formula  space group  case  lab value  theory  remark  result
3C-silicon carbide  -  -  formation enthalpy -65.3 kJ/mol, or -0.338 eV/atom (β, cubic, 298 K)  PBE  doubtful: it includes the strain energy of another functional's geometry  E_form -0.28 eV/atom
lithium hydride (LiH)  Fm-3m  +1.6% uniaxial strain along [111], other dimensions held  -  PBEsol+D3(BJ)  -  strain-induced change in total energy 0.617 meV per atom; uniaxial normal stress (compression negative) 1.766 GPa
Cs2CaSnBr6  P4/mmm  at 0.5 GPa  -  SevenNet-l3i5 (machine-learned potential)  -  volume per atom 38.9 Å^3/atom
palladium thiophosphate (Pd3P2S8)  P-3m1  +1.5% uniaxial strain along [1-100]  -  GLLB-SC  -  hole effective mass (harmonic mean over directions) 1.563 m0
ordered Hf0.5Zr0.5WMo  Imm2  -  -  PBEsol  -  E_form -0.15 eV/atom
fluorite-type nickel disilicide  -  -4.5% uniaxial strain along [001]  -  PBE  without LO-TO splitting  ω_max(Γ) 373 cm⁻¹
ordered Ta0.2Nb0.8N  R-3m  at 8 GPa  -  PBEsol  -  volume per atom 10.3 Å^3/atom
tetragonal BaTiO3  P4mm  -1% biaxial strain in the (100) plane  -  PBEsol  -  strain-induced change in total energy 2.048 meV per atom; mean in-plane normal stress in the tension-positive convention -2.673 GPa
Pd2Te2SeS  Pm  -  -  r2SCAN  -  computed bandgap energy 0.00 eV
ordered In0.5Ga0.5P  P3m1  +1.5% biaxial strain in the (0001) plane  -  PET-OMat-S+D3(BJ) (machine-learned potential)  -  strain-induced change in total energy 4.792 meV per atom; mean in-plane normal stress in the tension-positive convention 2.205 GPa
vanadium(III) oxide chloride (VOCl)  P2/c  -  VOCl (Pmmn): band gap 2.0 eV (bulk)  PBEsol  -  computed bandgap energy 0.00 eV
GaScO3  Cm  +1.8% shear strain between [001] and [010]  -  rev-vdW-DF2  doubtful  hole effective mass (harmonic mean over directions) 2.141 m0
anti-Ruddlesden–Popper As2Ca4O  I4/mmm  -  -  HSE06  -  computed bandgap energy 1.99 eV
C3Nb2Ta  P-3m1  -  -  PET-OMAD-S (machine-learned potential)  -  lowest ω_opt(Γ) (< 0 if imaginary) 98.15 cm⁻¹
Ge2N4TlY  I-4  -  -  MACE-MPA-0 (machine-learned potential)  -  volume per atom 14.7 Å^3/atom
ordered Mg0.75Zn0.25O  Cmmm  +2.4% biaxial strain in the (001) plane  -  PBE  without LO-TO splitting  ω_max(Γ) 517 cm⁻¹
tungsten tetraboride (WB4)  Immm  -  WB4 (P63/mmc): volume 7.42 Å³/atom (diffraction)  PBEsol  -  volume per atom 8.5 Å^3/atom
Hf2O5Sr2Te  I422  -  -  PET-MAD-S 1.6 (machine-learned potential)  -  volume per atom 16.5 Å^3/atom
AuCuIn  Cmcm  -2% biaxial strain in the (001) plane  -  PET-MAD-S 1.6 (machine-learned potential)  -  strain-induced change in total energy 5.072 meV per atom; mean in-plane normal stress in the tension-positive convention -2.477 GPa
ordered CdS0.25Se0.25Te0.5  Pm  +1% uniaxial strain along [010], other dimensions held  -  HSE06  -  computed min. direct gap 0.668 eV
Co6Ge6Hf  P6/mmm  +2.4% biaxial strain in the (0001) plane  -  PBEsol  doubtful  strain-induced change in total energy 15.16 meV per atom
Y2FeSi3  P63/mmc  -  -  PBE  -  E_form -0.69 eV/atom
As3Ga4N  Cmmm  at 4 GPa  -  LDA  -  volume per atom 15.7 Å^3/atom
monoclinic indium monoselenide  C2/m  -  InSe (gamma (layered), R3m): highest zone-centre phonon 227 cm⁻¹ (Raman)  PBE+D3(BJ)  without LO-TO splitting  ω_max(Γ) 211 cm⁻¹
CaGe2O6Zn  P4/mmm  -  -  PBEsol  -  E_form -1.72 eV/atom
ordered PbZr0.5Hf0.5O3  P4mm  -  -  PBEsol  -  E_form -2.61 eV/atom
SSeSn  P6_3mc  on the lattice of WSSe  SSeSn (alloy, P-3m1): band gap 1.59 eV (nanostructure, diffuse reflectance)  HSEsol  -  computed bandgap energy 0.00 eV
germanium monosulfide (GeS)  R3m  -3% biaxial strain in the (0001) plane, other dimensions held  -  LDA  -  strain-induced change in total energy 20.20 meV per atom; mean in-plane normal stress in the tension-positive convention -5.746 GPa
ordered Ge0.5Si0.5O2  P6_3  -  -  CHGNet 0.3.0+D3(BJ) (machine-learned potential)  -  volume per atom 16.4 Å^3/atom
CoFePt  C2/m  +1% biaxial strain in the (100) plane  -  rSCAN  -  mean density of states in a window of roughly ±0.2 eV centred on E_F 0.771 states/eV per atom; spin polarization ratio near the Fermi energy -65.10 %; largest on-site spin moment 3.045 Bohr magnetons
TiSnS3Se  P3m1  -  -  PBE+rVV10L  -  computed bandgap energy 0.00 eV
ordered NaSbTe0.5Se1.5  Pm  -  -  GW (G₀W₀@PBE)  -  computed min. direct gap 1.497 eV